Simulation summary

[r2SCAN+D3(BJ)] SnZrHf2S8 [C2/m]: formation energy from the elements = -1.54 eV atom⁻¹
[r2SCAN+D3(BJ)+SOC] Hf8C3N2 [C2/m], Se substitutional on C (site 2 of 2), site fraction 1/6 (remark: doubtful: it includes the strain energy of another functional's geometry): substitution energy = 2.71 eV
[HSE03] RaMnSbF [P4/nmm], (100) surface, 6.7 Å film (remark: not the ground state): magnetic moment per atom = 1.08 Bohr magnetons per atom
[HSE06] ordered Zr0.6Ti0.4N [C2/m], Hf substitutional on Zr (site 1 of 2), site fraction 1/15: substitution energy = 0.06 eV
[HSE06] GaO [P41212], (001) facet, 13.5 Å thick film: calculated E_gap = 0.00 eV
[r²SCAN] TiAuZnGa [Pmmm], neutral Ga-on-Au antisite, 32-atom cell: near-Fermi-level density of states (DOS, window half-width ≈ 0.4 eV) = 0.523 states/eV per atom
[PBEsol+SOC] Rh3CoGa4 [P4/mmm], (110) surface, 4.2 Å film (remark: doubtful: it includes the strain energy of another functional's geometry): γ_surf = 1.77 J/m2
[PBEsol] Mg4TeS3 [Cm]: B_0 = 50 GPa
[r²SCAN] ordered Mg0.375Hg0.125Zn0.5Te [P3m1], Cu substitutional on Zn (site 1 of 4), site fraction 1/12 (remark: doubtful: the moment doesn't fit the electron count, so bands are partly filled on this k-mesh): cell spin magnetic moment = 0.553 μB, largest atomic spin magnetic moment = 0.102 μB
[HSE06] HgTl2Br4 [C2/m]: formation energy from the elements = -0.82 eV atom⁻¹
[r²SCAN] Rb4KH5 [R-3m], Ca substituting for Rb (site 2 of 2), 1 in 12: substitution energy = 0.31 eV
[HSE06] orthorhombic inverse perovskite Sr3SiO, (100) facet, 10.6 Å thick film: calculated E_gap = 0.45 eV [measured: Sr3SiO (Pnma): optical gap = 0.84 eV (from a Tauc plot for a direct gap, at room temperature, by diffuse reflectance, on a pressed powder)]